Simulation summary

PBE run on NaCu3OS in R3m finished: elastic tensor component C33 = 45.29 GPa, elastic tensor component C44 = 5.13 GPa, isotropic Poisson ratio (VRH) = 0.438, longitudinal wave velocity of the polycrystalline aggregate = 3.317 km s⁻¹, shear sound speed (polycrystalline) = 1.102 km s⁻¹, Θ_D (elastic) = 140.0 K
revPBE+D3(BJ) run on 2H-aluminum nitride finished: mean atomic volume = 10.2 Å³ per atom [experiment: volume = 10.43 Å³/atom (diffraction)]
LDA run on SnTiN2 in R-3m, at 10 GPa finished: mean atomic volume = 11.2 Å³ per atom
PBEsol run on Zr10Pb7 in P-31m finished: mean atomic volume = 22.9 Å³ per atom
PBEsol run on MnGa2SiO6 in P-6m2, at 9 GPa finished: total magnetic moment per atom = 0.42 Bohr magnetons per atom
PBE run on BaSrHfSnO6 in Pmmm, +0.8% uniaxial strain along [010] finished: conduction-band effective mass = 0.34 m_e
PBE+D4 run on ordered GaTe0.25Se0.5S0.25 in P3m1, 25% unlike-species pairs, P3m1 ordering finished: calculated band-gap energy = 0.58 eV
PBEsol run on Bi2SeTe2, sheet finished: calculated smallest valence-to-conduction band gap at the same k-point = 1.258 eV